{"compound": "Ta₃W₃N₄", "space_group": "P4mm", "system": "ε_[110] = +0.5%, uniaxial", "method": "r²SCAN", "mean strain normal to the load axis [%]": -0.120}
{"compound": "HfGeSi₄O₁₂", "space_group": "C2", "system": "at 3 gigapascals", "method": "GGA-PBEsol", "remark": "doubtful", "harmonic mean of the directional hole effective masses [m0]": 2.772}
{"compound": "Ru2GeSi", "space_group": "P21", "expt.": "RuSi0.5Ge0.5 (alloy, P213): band gap = 0.2 eV (electrical transport)", "method": "GGA-PBE", "remark": "doubtful: the gap is so narrow that the bands may be crossed or inverted", "theoretical band gap Eg [eV]": 0.13}
{"compound": "Hf₂Au", "space_group": "I4/mmm", "method": "GGA-PBEsol", "mean density of states in a window of roughly ±0.2 eV centred on EF [states/eV per atom]": 0.368, "Fermi velocity averaged over the Fermi surface [10⁵ m/s]": 4.957, "Drude ħω_p (rms average over x, y and z) [eV]": 3.763, "intraband plasma energy for polarisation parallel to the basal plane [eV]": 3.868, "c-axis unscreened plasma energy [eV]": 3.543, "ρ × λ (directional average) [10⁻¹⁶ Ω m²]": 19.55}
{"compound": "NbMn₂Al", "space_group": "Fm3̄m", "method": "GGA-PBE", "formation energy per atom [eV/atom]": -0.29}
{"compound": "Ba₂TiNbO₆", "space_group": "P4/mmm", "system": "at 2.5 gigapascals", "method": "AM05", "mean density of states in a window of roughly ±0.2 eV centred on EF [states/eV per atom]": 0.194}
{"compound": "h-BN-type MgO", "system": "initial structure: P63/mmc", "expt.": "MgO (periclase, Fm-3m): density = 3.58 g/cm³ (298 K)", "method": "LDA", "cell length a [Å]": 3.456, "length of lattice vector c [Å]": 4.139, "calculated density [g/cm^3]": 3.127, "mean distance to the closest neighbouring atom [Å]": 1.995, "shortest Mg nearest-neighbor distance [Å]": 1.995}
{"compound": "ZrSi", "space_group": "Cmmm", "expt.": "ZrSi (Cmcm): volume = 17.49 Å³/atom (diffraction)", "method": "GGA-PBE", "volume [Å³/atom]": 18.2}